Computed values

formula	space group	case	functional	remark	computed E_gap [eV]	expt.
MnPtCu2	I4/mmm	-	HISS	-	0.0	-
TiNi	Pnma	at the lattice parameters of TiIr	HSE06 hybrid DFT	-	0.0	unstrained TiNi (austenite, Pm-3m): band gap = 0 eV (metallic, no gap)
Zr4PdZn	P4/mmm	-	SOGGA	-	0.0	-
MnTe	Cmc21	-	PBEsol+DMFT	-	2.6	MnTe (P63/mmc): band gap = 1.3 eV (approximate)
Ni3Sn	P63/mmc	+1.6% biaxial strain in the (10-10) plane, other dimensions held	HSE06 hybrid DFT	-	0.0	unstrained Ni3Sn (P63/mmc): band gap = 0 eV (a metal, no gap)
Ir2PtNiAl2	P4mm	-	PBEsol+DMFT	-	0.0	-
LiNbOsSn	F-43m	-	DFT (PBEsol)	-	0.3	-
BaBe2P2	P-3m1	-	DFT-LDA	-	0.0	-
HgCl	I4/mmm	-	EV93	-	3.0	band gap = 3.5 eV
Ga3Al2N4P	Cm	-	AM05	-	0.4	-
Al5N2P3	R3m	[11-20] axis strained uniaxially by -2.4%	DFT (PBEsol)	-	0.0	-
ZrPt2SSe5	P3m1	-	TM	-	0.0	-
Ti4LiAg	P4/mmm	-	HISS	-	0.0	-
ordered Sn0.5Ge0.2Si0.3	Imm2	(100) plane strained biaxially by -0.8%	HISS	doubtful	0.3	-
Li10N3Br	P-6m2	+2% biaxial (0001) strain at constant perpendicular cell length	TASK	-	2.4	-
2H-MoTe2	-	-3% biaxial (0001) strain at constant perpendicular cell length	DD-r²SCANH	-	1.0	unstrained MoTe2 (P63/mmc): band gap = 1.0 eV (single crystal, resistivity versus temperature)
ordered In0.6Ga0.4As0.8Sb0.2	R3m	(0001) plane strained biaxially by +2%	HSE06 hybrid DFT	-	0.0	-
ordered Mg0.2Cd0.2Zn0.6S	R3m	[1-100] axis strained uniaxially by +2%	r²SCANh	-	2.8	-
SrSiO3	Pm-3m	at 10 GPa	HSE06 hybrid DFT	-	5.4	-
KSeBiS	Cm	-	evGW0@r²SCAN	-	1.6	-
tetragonal LaVO4	-	-	HSE06 hybrid DFT	-	4.6	LaVO4 (monoclinic monazite, P21/c): band gap = 3.4 eV (powder, 300 K, diffuse reflectance)
ordered CdS0.25Se0.5Te0.25	Amm2	-	LC-ωPBE	-	5.8	-
ordered MgSe0.5S0.5	P3m1	superlattice with 3/3 periodicity	HSE06 hybrid DFT	-	3.8	-
ordered LaOBr0.5I0.5	P4mm	-	HSE06+D3(BJ)	-	4.8	-
ScAl5N6	P31m	at the lattice parameters of GaAl5N6	DFT-LDA	-	3.9	-
Ba3Be3AsP2H3	R3	-	HISS+SOC	-	2.3	-
CuAgGeS2Te	Cm	+3% biaxial (010) strain at constant perpendicular cell length	HSE06 hybrid DFT	-	1.1	-
ZnGe	C2/m	-	HSE06 hybrid DFT	-	0.0	-
AlSiCN	P3m1	[11-20] axis strained uniaxially by -2.4%	r2SCAN meta-GGA	-	3.6	-
Pb6S5Se	C2/m	-	mTASK	-	1.6	-
YGaSe3	R3m	-	HSE06+D3(BJ)	-	1.1	-
Ta4Rh3	P6/mmm	-	HSE06 hybrid DFT	-	0.0	-